[GGA-PBEsol] SnCd3Se2Te2 (C2/m), +2% biaxial strain in the (001) plane: cell parameter a = 14.09 Å, b-axis lattice constant = 4.266 Å, lattice parameter c = 7.084 Å, ρ = 6.897 g/cm³, mean nearest-neighbour (NN) spacing = 2.856 Å, shortest bond length from Sn to its first coordination sphere = 2.940 Å
[GGA-PBEsol] orthorhombic Nb2TiHfN4 (Pmm2), ε_biax = +1.5% in the (001) plane: cell parameter a = 3.128 Å, b-axis lattice constant = 4.438 Å, lattice parameter c = 6.136 Å, ρ = 9.130 g/cm³, mean nearest-neighbour (NN) spacing = 2.170 Å, shortest bond length from Nb to its first coordination sphere = 2.191 Å
[rev-vdW-DF2] trigonal Al4In2N5Sb (P3m1): cell parameter a = 3.200 Å, lattice parameter c = 19.62 Å, ρ = 5.052 g/cm³, mean nearest-neighbour (NN) spacing = 2.026 Å, shortest bond length from In to its first coordination sphere = 2.069 Å, distance from indium to the furthest atom in its first coordination sphere = 2.269 Å
[GGA-PBE] Mg2CdZnTe4 (Pm), Pm order with 62% unlike pairs: cell parameter a = 7.475 Å, b-axis lattice constant = 4.553 Å, lattice parameter c = 7.909 Å, ρ = 4.545 g/cm³, mean nearest-neighbour (NN) spacing = 2.757 Å
[GGA-PBEsol] hexagonal SnGaSr (P63/mmc): cell parameter a = 4.560 Å, lattice parameter c = 18.30 Å, ρ = 5.565 g/cm³, mean nearest-neighbour (NN) spacing = 2.919 Å [lab value: a = 4.552, c = 18.664 Å (diffraction)]
[PBE+U] orthorhombic HfNiLiO4 (Cmcm): cell parameter a = 5.592 Å, b-axis lattice constant = 8.860 Å, lattice parameter c = 6.374 Å
[PBE+U] tetragonal Fe3Cs5O6 (I-42d): cell parameter a = 8.653 Å, lattice parameter c = 18.01 Å
[r²SCAN] monoclinic Al3Cu4 (C2/m), ε_biax = +2% in the (001) plane: cell parameter a = 8.662 Å, b-axis lattice constant = 2.793 Å, lattice parameter c = 7.442 Å, ρ = 6.183 g/cm³, mean nearest-neighbour (NN) spacing = 2.541 Å, shortest bond length from Cu to its first coordination sphere = 2.520 Å [lab value: unstrained Al3Cu4 (ζ): density = 5.6 g/cm³]
[GGA-PBEsol] rhombohedral ZrSi4C3Ge2 (R3m): cell parameter a = 3.060 Å, lattice parameter c = 52.01 Å, ρ = 4.546 g/cm³, mean nearest-neighbour (NN) spacing = 2.102 Å, shortest bond length from C to its first coordination sphere = 1.857 Å, distance from carbon to the furthest atom in its first coordination sphere = 1.926 Å
[GGA-PBEsol] monoclinic CuAu2Co (C2/m), at 12 GPa: cell parameter a = 8.494 Å, b-axis lattice constant = 2.693 Å, lattice parameter c = 4.790 Å, ρ = 15.89 g/cm³, mean nearest-neighbour (NN) spacing = 2.608 Å, shortest bond length from Co to its first coordination sphere = 2.611 Å
[GGA-PBEsol] cubic perovskite TiBaO3: cell parameter a = 3.982 Å, ρ = 6.133 g/cm³, mean nearest-neighbour (NN) spacing = 2.156 Å, shortest bond length from O to its first coordination sphere = 1.991 Å, distance from oxygen to the furthest atom in its first coordination sphere = 1.991 Å [lab value: a = 4.009 Å (cubic perovskite, above 125 C), density = 6.02 g/cm³ (cubic)]
[PBE+D3(BJ)] rhombohedral SnPbAs2 (R3m): cell parameter a = 4.175 Å, lattice parameter c = 26.77 Å, ρ = 5.864 g/cm³, mean nearest-neighbour (NN) spacing = 2.667 Å, shortest bond length from Sn to its first coordination sphere = 2.598 Å, distance from tin to the furthest atom in its first coordination sphere = 2.687 Å
[PBE+U] Ruddlesden-Popper Ti2Eu3O7: cell parameter a = 3.940 Å, lattice parameter c = 20.40 Å [lab value: a = 3.899, c = 20.28 Å (Sr3Ti2O7 type)]
[GGA-PBEsol] rock salt InN: cell parameter a = 4.641 Å, ρ = 8.560 g/cm³, mean nearest-neighbour (NN) spacing = 2.320 Å [lab value: InN (wurtzite, P63mc): density = 6.88 g/cm³ (300 K)]
[DFT-LDA] monoclinic Mg2GeSiN4 (Pc), -1% strain applied along the [100] axis: cell parameter a = 4.997 Å, b-axis lattice constant = 6.522 Å, lattice parameter c = 5.352 Å, ρ = 3.910 g/cm³, mean nearest-neighbour (NN) spacing = 1.844 Å, shortest bond length from Si to its first coordination sphere = 1.738 Å
[GGA-PBE] tetragonal HfSmSi (I4/mmm), at 4 GPa: cell parameter a = 4.135 Å, lattice parameter c = 15.86 Å, ρ = 8.743 g/cm³, mean nearest-neighbour (NN) spacing = 2.898 Å, shortest bond length from Si to its first coordination sphere = 2.807 Å, distance from silicon to the furthest atom in its first coordination sphere = 3.164 Å
[GGA-PBEsol] Ga3AlSb4 (Pmm2): cell parameter a = 4.339 Å, b-axis lattice constant = 8.680 Å, lattice parameter c = 6.106 Å, ρ = 5.222 g/cm³, mean nearest-neighbour (NN) spacing = 2.649 Å, shortest bond length from Sb to its first coordination sphere = 2.644 Å
[PBE+U] monoclinic Ni2Cs4O5 (C2/c): cell parameter a = 7.450 Å, b-axis lattice constant = 18.02 Å, lattice parameter c = 7.827 Å, conventional-cell β = 107.8 °
[GGA-PBEsol] trigonal ZnCdSeTe (P3m1): cell parameter a = 4.292 Å, lattice parameter c = 7.040 Å, ρ = 5.682 g/cm³, mean nearest-neighbour (NN) spacing = 2.540 Å, shortest bond length from Cd to its first coordination sphere = 2.640 Å, distance from cadmium to the furthest atom in its first coordination sphere = 2.805 Å
[r²SCAN] CsCl-type AlRh, at 6 GPa: cell parameter a = 2.952 Å, ρ = 8.386 g/cm³, mean nearest-neighbour (NN) spacing = 2.556 Å, shortest bond length from Rh to its first coordination sphere = 2.556 Å, distance from rhodium to the furthest atom in its first coordination sphere = 2.556 Å, volume change = -2.587 % [lab value: AlRh (CsCl type, Pm-3m) at ambient pressure: a = 2.98 Å; AlRh (Pm-3m) at ambient pressure: density = 8.1 g/cm³ (X-ray)]
[PBE+D3(BJ)] monoclinic ScSbSe3 (Cm), at 1 GPa: cell parameter a = 13.23 Å, b-axis lattice constant = 3.704 Å, lattice parameter c = 9.315 Å, ρ = 5.876 g/cm³, mean nearest-neighbour (NN) spacing = 2.689 Å, mean first-shell distance at the Se site = 2.836 Å
[GGA-PBE] orthorhombic SnGa3Cu5Fe (Cmcm): cell parameter a = 4.318 Å, b-axis lattice constant = 12.41 Å, lattice parameter c = 11.19 Å
[r²SCAN] L12 Tl3Y: cell parameter a = 4.733 Å, ρ = 10.99 g/cm³, mean nearest-neighbour (NN) spacing = 3.347 Å [lab value: a = 4.678 Å (experimental value quoted from Havinga et al. 1970)]
[GGA-PBE] WVS4, sheet: cell parameter a = 3.188 Å, b-axis lattice constant = 5.535 Å, mean nearest-neighbour (NN) spacing = 2.374 Å, thickness d from the bottommost to the topmost atom = 3.048 Å, shortest bond length from V to its first coordination sphere = 2.357 Å, distance from vanadium to the furthest atom in its first coordination sphere = 2.388 Å